Simulation summary

Formula; Symmetry; System; observed; Theory; Remark; Result
KDyTe2; R-3m; -; -; GGA-PBEsol; -; "C12 15.84 GPa; C13 19.40 GPa; C33 45.05 GPa; C44 19.50 GPa; maximum spin magnetic moment on a single atom 4.752 Bohr magnetons; Poisson's ratio (Voigt–Reuss–Hill average) 0.268"
MgScAu4Zn2; R3m; R3m order with 75% unlike pairs; -; MACE-MPA-0 (machine-learned potential); -; volume 17.5 Å^3/atom
Fe₁₀SnPb; C2/m; -; -; GGA-PBEsol; -; ΔEf 0.15 eV atom⁻¹
CeZnIn; P6₃/mmc; -; -; HSE; doubtful: the run may have ended in a false, metastable or unconverged electronic or spin state; "average DOS within approximately ±0.2 eV of the Fermi level 0.568 states/eV per atom; spin polarization near the Fermi level 25.12 %; maximum spin magnetic moment on a single atom 1.112 Bohr magnetons"
Co₃CuNi₄; Cm; +3% isotropic strain within the (001) plane; -; EAM (force field); -; volume 11.5 Å^3/atom
HfGa₁₂; Fm3̄m; -; -; SCAN+rVV10; -; "reflectance at 589 nm 66.88 %; refractive index at a wavelength of 589 nm 3.533; imaginary part of the refractive index at 589 nm 4.704; refractive index at a wavelength of 193 nm 0.495; imaginary part of the refractive index at 193 nm 2.212"
Cu₃O₂; R3̄m; -; -; MACE-MPA-0 (machine-learned potential); -; "C44 10.46 GPa; Poisson's ratio (Voigt–Reuss–Hill average) 0.353; longitudinal acoustic velocity (polycrystalline average) 2.914 km s⁻¹; speed of sound (shear waves, polycrystal) 1.390 km s⁻¹; elastic Debye temperature θD 193.7 K"
ZrCoGe; Pnma; +1% biaxial strain in the (001) plane, other dimensions held; -; r²SCAN+SOC; -; average DOS within approximately ±0.4 eV of the Fermi level 0.675 states/eV per atom
Ru₂As₂TeSe; P1̄; under an applied pressure of 4 GPa; -; r²SCAN; -; volume 18.4 Å^3/atom
Ca₂IrAlO₆; C2/m; -; -; vdW-DF2; doubtful: it includes the strain energy of another functional's geometry; ΔEf -2.59 eV atom⁻¹
perovskite FeTiO₃; Pnma; -; -; MVS; not the ground state; net magnetization 0.80 Bohr magnetons per atom
LaFeGa₃; I4mm; -; -; PET-OMat-S (machine-learned potential); doubtful: it relaxed to a cell whose proportions differ from the given one's by over 8%; "C44 31.67 GPa; Poisson's ratio (Voigt–Reuss–Hill average) 0.342; longitudinal acoustic velocity (polycrystalline average) 3.783 km s⁻¹; speed of sound (shear waves, polycrystal) 1.854 km s⁻¹; elastic Debye temperature θD 230.0 K"
Nb4Co3; P6/mmm; -; -; PET-OMat-S (machine-learned potential); -; incompressibility 187 GPa
wolframite InNbO₄; -; uniaxially strained by +1.5% along [010]; -; LDA; -; calculated Eg 3.15 eV
Pt₂NiAgCo₈; P2/m; uniaxially strained by -1% along [010]; -; BEEF-vdW; -; "average DOS within approximately ±0.4 eV of the Fermi level 1.055 states/eV per atom; spin polarization near the Fermi level -69.34 %; maximum spin magnetic moment on a single atom 1.751 Bohr magnetons"
K₅AgO₂Se; P4/mmm; uniaxially strained by -2% along [001]; -; HSE; -; "lattice parameter a 5.310 Å; unit cell dimension c 9.083 Å; mass density 2.687 g cm⁻³; nearest-neighbor distance averaged over all atoms 2.522 Å; shortest bond length from O to its first coordination sphere 1.998 Å; maximum distance from O to its first-shell neighbors 1.998 Å"
W₃NbAl₂N₂; P3m1; -; -; PET-MAD-S 1.6 (machine-learned potential); -; softest optical mode frequency at q = 0 (negative if unstable) 56.92 cm⁻¹
SrEuGa₈; C2/m; -; -; GGA-PBEsol; -; "lattice parameter a 11.39 Å; b-axis lattice constant 4.393 Å; unit cell dimension c 8.672 Å; mass density 6.596 g cm⁻³; nearest-neighbor distance averaged over all atoms 2.679 Å; β (conventional cell) 112.3 °"
Lu5Se4S; I4/mmm; -2% biaxial strain in the (001) plane; -; PET-MAD-S 1.6 (machine-learned potential); -; volume 20.9 Å^3/atom
V₅Pt₇; C2/m; -; -; GGA-PBEsol; -; volume 14.0 Å^3/atom
ordered ZrI₂.₅Cl₀.₅; Amm2; -; -; B3LYP; -; calculated Eg^dir 1.180 eV
Nb₂TiTa₅; Imm2; -; -; GGA-PBEsol; -; volume 17.5 Å^3/atom
Y₂Si₂O₇; C2/m; keeping the La₂Si₂O₇ lattice; -; HISS+SOC; -; calculated Eg 6.72 eV
CeNi₂P₂; I4/mmm; -; -; TM; -; ΔEf -1.07 eV atom⁻¹
Cd₂Hg₄S₅Se; P3m1; -; -; r²SCAN; -; "mass density 6.612 g cm⁻³; nearest-neighbor distance averaged over all atoms 2.572 Å; lattice parameter a 4.219 Å; unit cell dimension c 20.63 Å; average of the 4 shortest interatomic distances from the Hg site 2.582 Å"
LiLa₂FeO₆; R3̄; -; -; GGA-PBEsol; not the ground state; net magnetization 0.30 Bohr magnetons per atom
ZrNb₃Se₈; R3̄m; +2.4% isotropic strain within the (0001) plane; -; HSE; -; calculated Eg 0.00 eV
K₂CdSnI₆; R3; -1% isotropic strain within the (0001) plane; -; GLLB-SC; -; conduction-band effective mass 0.36 m_0
BaAl₂B₂O₇; Cmcm; -; -; SevenNet-l3i5 (machine-learned potential); -; "arithmetic mean of the Voigt and Reuss shear moduli 35.72 GPa; Hill-averaged Young's modulus 93.64 GPa; Poisson's ratio (Voigt–Reuss–Hill average) 0.311; longitudinal acoustic velocity (polycrystalline average) 5.980 km s⁻¹; speed of sound (shear waves, polycrystal) 3.133 km s⁻¹; elastic Debye temperature θD 451.3 K"
Pb₄Ga₄GeS₁₂; P4̄2₁c; +1.2% isotropic strain within the (001) plane; unstrained Pb4Ga4GeS12 (P-421c): volume = 23.43 Å³/atom (293 K, diffraction); PET-OMAD-S (machine-learned potential); -; volume 23.3 Å^3/atom
Ta₅C₆; Cmmm; -; -; r²SCAN; doubtful: the cells may differ in a second way, such as a distortion that only some of them made, so their differences needn't come from the stated change; "mass density 12.22 g cm⁻³; b-axis lattice constant 28.50 Å"
CoIr₆Al; P4/mmm; -; -; PET-OMat-S (machine-learned potential); -; incompressibility 279 GPa